Computed values

PBEsol predicts that W6NiGa (Pm-3) has a mean atomic volume of 15 Å^3/atom.

r2SCAN predicts that TaNi2Zn3 (P4/mmm) has a mean atomic volume of 13 Å^3/atom.

HSE06 predicts that γ′-Pt3Al (+1.6% biaxial strain in the (110) plane) has a mean atomic volume of 15 Å^3/atom.

r2SCAN gives Ti4Mn2Rh4Au2Al3Ga (Fmm2) (-1.5% uniaxial strain along [010]) a mean atomic volume of 14 Å^3/atom.

PBEsol gives ScPt2Au (P4/mmm) a mean atomic volume of 16 Å^3/atom.

r2SCAN predicts that Rb2FeF5 (P4/mmm) (-3% uniaxial strain along [001]) has a mean atomic volume of 19 Å^3/atom. Measurements on unstrained Rb2FeF5 (Pnma) find a volume of 16.48 Å³/atom (diffraction).

MS2 gives Ga3AlP2As2 (Fmm2) (+1% biaxial strain in the (100) plane) a mean atomic volume of 22 Å^3/atom.

PET-OMat-S (machine-learned potential) gives Hf4C2AsS (P-6m2) (-0.5% uniaxial strain along [0001]) a mean atomic volume of 15 Å^3/atom.

PET-OMAD-S (machine-learned potential) predicts that La2Pt8NiPd (P6/mmm) (-1% biaxial strain in the (10-10) plane) has a mean atomic volume of 18 Å^3/atom.

LDA gives SrZrSb (I4/mmm) (+3.6% biaxial strain in the (001) plane) a mean atomic volume of 29 Å^3/atom.

r2SCAN predicts that Y2Pt3Pd3 (Pmmm) (+2% biaxial strain in the (001) plane) has a mean atomic volume of 17 Å^3/atom.

PET-OMat-S (machine-learned potential) predicts that RbFeCl3 (Pm-3m) (-1.5% uniaxial strain along [001]) has a mean atomic volume of 25 Å^3/atom.

PET-OMat-S (machine-learned potential) predicts that Mg2Zn2S3Te (R3m) has a mean atomic volume of 24 Å^3/atom.

SevenNet-0 (machine-learned potential) gives YSO (P1) a mean atomic volume of 18 Å^3/atom.

PBEsol gives scheelite-type BaMoO4 (I41/a) a mean atomic volume of 16 Å^3/atom. Measurements on BaMoO4 (I41/a) find a volume of 16.67 Å³/atom (298 K, diffraction).

PBEsol predicts that TiNiAl3 (P3m1) has a mean atomic volume of 16 Å^3/atom.